Computed values

| compound | space group | system | functional | result | experiment |
|---|---|---|---|---|---|
| cubic Ag3PO4 | - | - | rVV10 | lattice constant a 6.088 Å | a = 6.01 Å (H2_1, diffraction) |
| trirutile-type Ta2NiO6 | - | - | DFT (LDA) | spin moment of Ni 1.45 μB | ordered moment 1.93 μB (for Ni, at 2 K, by neutron diffraction, on a powder) |
| CuHgSe2O6 | P21/c, #14 | on the r2SCAN structure | DFT-HSE06 | computed band gap 3.89 eV | - |
| PbFeO4B | Pnma, #62 | - | HSEsol | spin moment of Fe 3.96 μB | - |